Simulation summary

| crystal | space group | case | theory | remark | result | experimental value |
|---|---|---|---|---|---|---|
| NbMo | - | thin (010)-oriented layer, ~9 Å thick ({110} of the parent cubic lattice), outermost Mo replaced by Re | PBE | - | electron work function 4.5 eV | - |
| Cu | Fm-3m | - | PET-OMat-S (machine-learned potential) | - | bulk elastic modulus 145 GPa | bulk modulus = 137 GPa |
| wolframite-type scandium orthotantalate | - | (001) surface plane, film thickness 7.6 Å | LDA | - | electron affinity χ 3.9 eV | - |
| Fe2Co | Fmmm, No. 69 | - | AM05 | - | magnetic moment per atom 2.2 μ_B/atom | - |
| MgCd2S2Se | P3m1, No. 156 | (11-20) surface plane, film thickness 6.3 Å | PBE | - | electron affinity χ 3.9 eV | - |
| ordered Ta0.5Nb0.5N | P-6m2, No. 187 | O at the N position, 1/18 substitution | PBEsol | - | density of states within about 0.4 eV of the Fermi energy 0.165 states/eV per atom | - |
| Ti2HfCN2 | I4/mmm, No. 139 | (110) surface plane, film thickness 6.6 Å | r2SCAN | doubtful: it includes the strain energy of another functional's geometry | surface energy σ 1.4 J/m^2 | - |
| Ru3Cu3Al2 | R-3m, No. 166 | neutral Ru-on-Cu antisite defect (next to 2 Cu and 6 Ru), supercell size: 32 atoms, reference: pure elements | AM05 | doubtful: it includes the strain energy of another functional's geometry | E_f 0.6 eV | - |